Calculated properties

| Compound | Space group | System | Theory | Remark | Result | expt. |
|---|---|---|---|---|---|---|
| AlSiTe | No. 12 | - | LDA | - | cell volume per atom 26.0 A^3/atom | - |
| Ag₂LiInBr₂Cl₄ | No. 1 | - | r²SCAN | - | calculated smallest direct gap 2.156 eV | - |
| enargite Cu₃AsS₄ | - | biaxial ε∥ = +1%, (100) plane | GGA-PBEsol | - | electronic density of states near the Fermi level (within about 0.4 eV) 0.229 states/eV per atom; energy difference ΔE with respect to the unstrained lattice 1.695 meV/atom; average of the two in-plane principal stresses (tension taken as positive) 1.504 GPa | - |
| PbSn₄Te₅ | No. 166 | - | LDA | - | ΔHf -0.30 eV/atom | - |
| Al₃PSb₂ | No. 119 | at p = 6 GPa | r²SCAN | - | calculated band gap 1.13 eV | - |
| CaPtAl2 | R3m | on the lattice of BaPtAl2 | GGA-PBEsol | - | phonon resistivity ρph perpendicular to c at T = 300 K 19.05 μΩ cm; e-ph resistivity at 300 K (I ∥ c) 38.17 μΩ cm; electron-phonon coupling constant λ 0.551; 300 K electron mean free path 7.033 nm | - |
| phosphorus(V) fluoride | No. 194 | at p = 1.5 GPa | revM11 | - | calculated band gap 15.94 eV | - |
| Pb2SeS3 | Fmm2 | - | PET-MAD-S 1.6 (machine-learned potential) | - | ΔHf -0.41 eV/atom | - |
| Pd₂AuZn₆ | No. 189 | - | r2SCAN+SOC | - | electronic density of states near the Fermi level (within about 0.2 eV) 0.288 states/eV per atom | - |
| BePbPAs | No. 24 | lattice fixed to that of BeSnPAs | GGA-PBEsol | - | electronic density of states near the Fermi level (within about 0.2 eV) 0.055 states/eV per atom | - |
| ScRuNiZn | No. 47 | - | optPBE-vdW | - | ΔHf -0.40 eV/atom | - |
| MgCd3Se2Te2 | Cmm2 | - | HSE | - | calculated smallest direct gap 1.733 eV | - |
| Ca₂PdNiZn | No. 44 | biaxial ε∥ = +3%, (001) plane | r2SCAN+rVV10 | - | cell volume per atom 20.5 A^3/atom | - |
| ZrNbAs | I4/mmm | - | PBEsol+DMFT | - | highest long-lived on-site d-electron moment in the paramagnetic (PM) phase 0.073 μ_B; maximum equal-time d-shell moment 1.686 μ_B; mass enhancement m*/m 1.044 | - |
| LaZr₂NbO₈ | No. 82 | - | SevenNet-0+D3(BJ) (machine-learned potential) | without LO-TO splitting | highest Γ-point phonon frequency 756 cm⁻¹ | - |
| Ge₃Si | No. 166 | - | PET-OMat-S (machine-learned potential) | - | cell volume per atom 22.9 A^3/atom | - |
| Zn₃Cd₃Se₂Te₄ | No. 156 | - | GGA-PBEsol | - | bulk elastic modulus 46 GPa | - |
| Nb2OSe3 | P3m1 | - | r2SCAN+D3(BJ) | - | cell volume per atom 19.2 A^3/atom | - |
| barium metasilicate | No. 166 | uniaxial [11̄00] strain of -4.5% | r²SCAN | - | static dielectric constant κ 30.2 | unstrained BaSiO3 (P212121): static permittivity 11.1 (polycrystal, 92.4% dense, Hakki-Coleman resonator) |
| zirconium(IV) telluride | No. 11 | - | HISS | - | calculated band gap 0.70 eV | - |
| ScTi₅W₂Zn₄ | No. 139 | - | AM05 | - | electronic density of states near the Fermi level (within about 0.4 eV) 0.958 states/eV per atom; spin polarization near the Fermi level -0.81 %; largest local spin magnetic moment μ_spin 0.292 μ_B | - |
| PdPtH₆ | No. 148 | biaxial ε∥ = -0.8%, (101̄0) plane | r²SCAN | without LO-TO splitting | highest Γ-point phonon frequency 2067 cm⁻¹ | - |
| RhPdAg4 | Pmmm | - | WC | - | electronic density of states near the Fermi level (within about 0.2 eV) 0.581 states/eV per atom; spin polarization near the Fermi level -22.67 %; largest local spin magnetic moment μ_spin 0.444 μ_B | - |
| Heusler FeCo₂Ga | - | biaxial ε∥ = +0.8%, (001) plane | PET-OMat-S (machine-learned potential) | without LO-TO splitting | highest Γ-point phonon frequency 249 cm⁻¹ | - |
| Al3P2As | I-4m2 | +0.5% biaxial strain in the (001) plane | GGA-PBEsol | - | cell volume per atom 21.4 A^3/atom | - |
| Ti₃GeO₈ | No. 115 | - | PET-OMAD-S (machine-learned potential) | - | cell volume per atom 11.2 A^3/atom | - |
| LaPdAuAg | No. 160 | - | mBEEF | - | electronic density of states near the Fermi level (within about 0.2 eV) 0.380 states/eV per atom; ⟨vF⟩ 5.613 10⁵ m/s | - |
| Zr3S2Se4 | P3m1 | - | r2SCAN+D3(BJ) | - | CBM effective mass 0.56 mₑ | - |
| LaY₄Ta₂O₁₂ | No. 8 | - | SevenNet-l3i5 (machine-learned potential) | - | cell volume per atom 14.2 A^3/atom | - |
| CaBa₂Br₆ | No. 166 | - | SOGGA | - | CBM effective mass 0.91 mₑ | - |
| Sr2SbBr | I41/amd | - | LDA | - | bulk elastic modulus 32 GPa | - |
| MgCd₂ZnTe₄ | No. 160 | - | LDA | - | cell volume per atom 31.8 A^3/atom | - |